At the DFT-PBE level, Zr3Ge3N8 in R3 shows a theoretical smallest direct gap of 2.385 eV. At the GW (G0W0 from PBE) level, 2H-MoTe₂ (+2% biaxial strain in the (0001) plane) shows a theoretical smallest direct gap of 1.151 eV. As measured, unstrained MoTe2 (P63/mmc) has a smallest direct gap of 1.03 eV (room-temperature photoluminescence). At the DFT-HSE06 level, a sheet of Mg2SiSe6S (+1.5% biaxial strain in its plane) (remark: doubtful: the cells may differ in a second way, such as a distortion that only some of them made, so their differences needn't come from the stated change) shows a theoretical smallest direct gap of 1.967 eV. At the optB88-vdW level, ordered Hf₀.₅Zr₀.₂₅Ti₀.₂₅Se₂ in P3̄m1, #164 (remark: doubtful: the gap is so narrow that the bands may be crossed or inverted) shows a theoretical smallest direct gap of 0.252 eV. According to DFT-r2SCAN, zircon (ZrSiO₄) (-1.5% uniaxial strain along [110]) has a theoretical smallest direct gap of 5.490 eV. At the DFT-PBEsol level, C₅Si in P3m1, #156 shows a theoretical smallest direct gap of 3.048 eV. At the SCAN level, FeSi-type OsSi in P2₁3, #198 shows a theoretical smallest direct gap of 0.700 eV. In the lab, it shows a band gap of 0.34 eV (cubic FeSi type, 300 K). According to MS2, Mg₂GeTiO₆ in Cc, #9 has a theoretical smallest direct gap of 4.190 eV. According to PBE0@PBE, Na2HI in P4/mmm (at 1 GPa) has a theoretical smallest direct gap of 3.008 eV. At the DFT-PBE level, BiGaO3 in I4/mcm (at 9 GPa) shows a theoretical smallest direct gap of 1.574 eV. At the DFT-HSE06 level, BaPbTiSnO₆ in P4₂/mmc, #131 (-2.4% uniaxial strain along [001]) shows a theoretical smallest direct gap of 4.180 eV. According to PBE0, KAgBr₂ in P3̄m1, #164 (at 2 GPa) has a theoretical smallest direct gap of 3.965 eV. According to DFT-PBE, KLaSn₂O₆ in I4̄2m, #121 has a theoretical smallest direct gap of 1.386 eV. At the GW (G0W0 from PBE) level, Hf₂TiS₃Se₃ in P3m1, #156 (+2.4% biaxial strain in the (0001) plane) shows a theoretical smallest direct gap of 1.131 eV. According to DFT-HSE06, CsAgP₂S₆ in Imm2, #44 has a theoretical smallest direct gap of 1.987 eV. At the GW (G0W0 from LDA) level, ScInGaN₃ in P3m1, #156 shows a theoretical smallest direct gap of 2.719 eV. At the HSE06@PBE level, ordered Mg₀.₂₅Cd₀.₂₅Zn₀.₅O in Pm, #6 (+1.6% biaxial strain in the (001) plane) shows a theoretical smallest direct gap of 2.231 eV. According to PBE+D2, ordered GeS₀.₂₅Se₀.₅Te₀.₂₅ in Pm, #6 has a theoretical smallest direct gap of 0.669 eV. At the r2SCANh level, TaSbO₅ in Pmc2₁, #26 shows a theoretical smallest direct gap of 2.108 eV. At the HSE06+D4 level, 8H-SiC in P63mc shows a theoretical smallest direct gap of 3.856 eV. In the lab, SiC (3C, F-43m) shows a smallest direct gap of 6.0 eV (298 K). At the DFT-PBEsol level, ordered Mg₀.₂₅Zn₀.₇₅O in Amm2, #38 (+1.5% uniaxial strain along [001]) shows a theoretical smallest direct gap of 1.141 eV. Experimentally, Mg0.25Zn0.75O (alloy, wurtzite, P63mc) has a band gap of 3.8 eV (film, 300 K, optical absorption). According to DFT-HSE06, cubic LaAlO₃ in Pm3̄m, #221 (+2% biaxial strain in the (001) plane, other dimensions held) has a theoretical smallest direct gap of 4.817 eV. In experiments on unstrained LaAlO3 (perovskite, R-3c), the band gap is 5.6 eV. According to GW (G0W0 from PBE), ordered In₀.₅Al₀.₅N in P3m1, #156 has a theoretical smallest direct gap of 1.380 eV. In experiments on In0.5Al0.5N (alloy, wurtzite, P63mc), the optical gap is 2.56 eV (film, sputtered on sapphire, degenerate n-type 10^20-10^21 cm-3, Burstein-Moss shifted). At the DFT-PBEsol level, CsCuS2 in Cmcm shows a theoretical smallest direct gap of 1.052 eV. At the DFT-PBEsol level, GeSi₂C₃ in P3m1, #156 shows a theoretical smallest direct gap of 2.989 eV. At the PBE+D3(BJ) level, ordered AlSe₀.₅S₀.₅ in P3m1, #156 shows a theoretical smallest direct gap of 2.332 eV. At the PBE0@PBE level, Mg2CdZnO4 in P3m1 (+2.25% shear strain between [1-100] and [0001]) shows a theoretical smallest direct gap of 3.139 eV. At the GW (G0W0 from PBE) level, Nb2SnO6 in P-3m1 shows a theoretical smallest direct gap of 2.164 eV. At the DFT-HSE06 level, a sheet of ZnSn2O3 shows a theoretical smallest direct gap of 3.111 eV. According to DFT-PBEsol, Cs₂KInI₆ in Fm3̄m, #225 (+2.4% biaxial strain in the (001) plane, other dimensions held) has a theoretical smallest direct gap of 1.266 eV. At the r2SCAN+D3(BJ) level, K₂CdF₂Br₂ in P4/mmm, #123 shows a theoretical smallest direct gap of 4.082 eV. At the HSEsol level, a sheet of InSbSeTe2 (+1% biaxial strain in its plane) shows a theoretical smallest direct gap of 1.155 eV.